DFT results

Q: What does MS-PBEl give for Si₄C₃Ge (No. 215) (-3% (001) biaxial strain)?
A: The atomic volume is 12.3 Å3/atom.

Q: What does HSE06+BSE give for Hf₂TiSiO₈ (No. 119) (under 6 GPa pressure)?
A: The electron–hole binding energy of the lowest direct excitonic state is 0.590 eV, the spectral position of the lowest-energy bright exciton is 5.037 eV and the 589 nm refractive index with excitonic contributions included is 2.094.

Q: What does PET-OMAD-S (machine-learned potential) give for CaIn₄Bi₂ (No. 12)?
A: The Voigt–Reuss–Hill shear modulus is 10.42 GPa, the E_Hill is 28.89 GPa, the Poisson's ratio (Hill) is 0.387, the longitudinal sound velocity vl (polycrystalline) is 2.662 km/s, the polycrystalline transverse sound velocity is 1.145 km/s and the θD from elastic constants is 127.8 K.

Task: estimate the PBEsol result for Nb₃Mo₄Cu (No. 139).
Answer: formation energy per atom 0.13 eV/atom

Task: estimate the HSE06 result for Ga3BP4 (P-4m2).
Answer: calculated Eg (direct) 1.452 eV

Q: What does PBEsol give for ScGaAl₂N₄ (No. 65) (under uniaxial strain of +0.75% in the [100] direction)?
A: The strain-induced change in total energy is 0.613 meV atom⁻¹ and the uniaxial stress (tension positive) is 2.774 GPa.

Q: What does SOGGA give for Ba3MgO (Pm-3m) (-1% biaxial strain in the (001) plane)?
A: The density of states N(E) averaged over approximately EF ± 0.2 eV is 0.995 states/eV per atom, the strain-induced change in total energy is 0.711 meV atom⁻¹ and the mean in-plane stress (negative in compression) is -0.321 GPa.

Q: What does HSE06 give for BeCuGaS3 (Cm)?
A: The calculated energy band gap is 2.57 eV.

Task: estimate the r2SCAN result for zinc silicate (No. 121).
Answer: formation energy per atom -2.26 eV/atom
Experimentally, Zn2SiO4 (willemite, R-3) has a formation enthalpy of -379.8 kcal/mol (298 K).

Task: estimate the r2SCAN result for RaSrPd2O6 (P3m1).
Answer: lowest zone-center optical phonon frequency (negative if imaginary) -40.64 cm⁻¹, orientationally averaged electronic relative permittivity εr,∞ 5.203, orientationally averaged refractive index in the long-wavelength limit 2.281 and birefringence (ne − no) 0.684

Q: What does r2SCAN give for TiNbMoZn (No. 99) (under uniaxial strain of -2% in the [001] direction)?
A: The atomic volume is 15.9 Å3/atom.

Task: estimate the PET-OMAD-S (machine-learned potential) result for Ga3Al5Sb8 (R3m).
Answer: bulk modulus K 48 GPa

Q: What does HSE06 give for scheelite-type BaMoO4 (I41/a) (+1.5% biaxial strain in the (001) plane)?
A: The calculated Eg (direct) is 5.550 eV.
As measured, unstrained BaMoO4 (scheelite, I41/a) has an optical gap of 4.5 eV (powder, ball-milled 5 h at 500 rpm, crystallite size 24 nm, UV-Vis absorption).

Q: What does vdW-DF3-opt2 give for K₂CdTiO₄ (No. 82)?
A: The calculated energy band gap is 2.92 eV.

Q: What does PBEsol give for gamma-dicalcium silicate (No. 62)?
A: The static εr is 8.2.

Q: What does PBEsol give for Pt₃Rh (No. 221) (under 2 GPa pressure)?
A: The lowest zone-center optical phonon frequency (negative if imaginary) is 134.3 cm⁻¹.

Q: What does PBEsol give for SrNiAgZn2 (Cmcm)?
A: The lowest zone-center optical phonon frequency (negative if imaginary) is 58.52 cm⁻¹.

Task: estimate the AK13 result for Ga₃AlP₂As₂ (No. 25).
Answer: calculated energy band gap 2.17 eV

Task: estimate the PET-OMAD-S (machine-learned potential) result for C7Si9 (R3m).
Answer: formation energy per atom 0.45 eV/atom

Q: What does PBEsol give for IrCuAl2 (Cmme)?
A: The density of states N(E) averaged over approximately EF ± 0.2 eV is 0.080 states/eV per atom.

Q: What does PET-OMat-S+D3(BJ) (machine-learned potential) give for ZrTeS₄ (No. 10)?
A: The formation energy per atom is -0.85 eV/atom.

Q: What does PBEsol give for RuAgCu₂ (No. 25)?
A: The resistivity ρ at 300 K is 13.0 μΩ-cm.

Q: What does PBEsol give for stannite Cu2CdSnSe4 (I-42m) (-2.4% biaxial strain in the (100) plane)?
A: The atomic volume is 23.6 Å3/atom.
In the lab, unstrained Cu2CdSnSe4 (I-42m) shows a volume of 24.26 Å³/atom (diffraction).

Q: What does AM05 give for yavapaiite-type BaGeP₂O₈ (No. 12)?
A: The calculated energy band gap is 4.30 eV.